First-principles data

Q: What does hybrid DFT (HSE06) give for Ca2SnO4 (dicalcium stannate) (Pbam) (remark: without LO-TO splitting)?
A: The maximum zone-center phonon frequency (no LO-TO splitting) is 634 cm-1.

Task: estimate the r²SCAN+rVV10 result for GaOBr (gallium oxide bromide) (Pmmn) (remark: without LO-TO splitting).
Answer: maximum zone-center phonon frequency (no LO-TO splitting) 727 cm-1

Q: What does DFT (r2SCAN) give for Ge1 Ni1 S1 (Cc) (remark: without LO-TO splitting)?
A: The maximum zone-center phonon frequency (no LO-TO splitting) is 395 cm-1.

Q: What does DFT (r2SCAN) give for Ca5Ti2As6 (Pbam) (remark: without LO-TO splitting)?
A: The maximum zone-center phonon frequency (no LO-TO splitting) is 345 cm-1.

Q: What does r²SCAN+rVV10 give for O12 Pb5 Re2 (P-1) (remark: without LO-TO splitting)?
A: The maximum zone-center phonon frequency (no LO-TO splitting) is 1001 cm-1.

Q: What does hybrid DFT (HSE06) give for Li1 Nb1 O6 W1 (R3) (remark: without LO-TO splitting)?
A: The maximum zone-center phonon frequency (no LO-TO splitting) is 1005 cm-1.

Q: What does DFT (r2SCAN) give for YBO3 (yttrium orthoborate) (R-3c) (remark: without LO-TO splitting)?
A: The maximum zone-center phonon frequency (no LO-TO splitting) is 1242 cm-1.

Task: estimate the DFT (r2SCAN) result for KNaB2O4 (R3) (remark: without LO-TO splitting).
Answer: maximum zone-center phonon frequency (no LO-TO splitting) 1560 cm-1

Task: estimate the DFT (r2SCAN) result for Ho2O3 (holmium sesquioxide) (C2/m) (remark: without LO-TO splitting).
Answer: maximum zone-center phonon frequency (no LO-TO splitting) 630 cm-1
Measurements on Ho2O3 (Ia-3) find a highest zone-centre phonon of 590 cm⁻¹ (powder, Raman).

Q: What does DFT (r2SCAN) give for Zn(N3)2 (I-42d) (remark: without LO-TO splitting)?
A: The maximum zone-center phonon frequency (no LO-TO splitting) is 2308 cm-1.

Q: What does r²SCAN+rVV10 give for YBr4O(ClO2) (Pc) (remark: without LO-TO splitting)?
A: The maximum zone-center phonon frequency (no LO-TO splitting) is 817 cm-1.

Task: estimate the DFT (r2SCAN) result for O6 Re1 V1 (P1) (remark: without LO-TO splitting).
Answer: maximum zone-center phonon frequency (no LO-TO splitting) 1032 cm-1

Q: What does r²SCAN+rVV10 give for F5 Ga1 Mg1 (C2221) (remark: without LO-TO splitting)?
A: The maximum zone-center phonon frequency (no LO-TO splitting) is 627 cm-1.

Task: estimate the DFT (r2SCAN) result for Ba3 O6 Sc2 (I4/mmm) (remark: without LO-TO splitting).
Answer: maximum zone-center phonon frequency (no LO-TO splitting) 636 cm-1

Q: What does r²SCAN+rVV10 give for Fe2P-type barium diiodide (remark: without LO-TO splitting)?
A: The maximum zone-center phonon frequency (no LO-TO splitting) is 112 cm-1.

Task: estimate the DFT (r2SCAN) result for Pb(HCO2)2 (lead diformate) (Imm2) (remark: without LO-TO splitting).
Answer: maximum zone-center phonon frequency (no LO-TO splitting) 2978 cm-1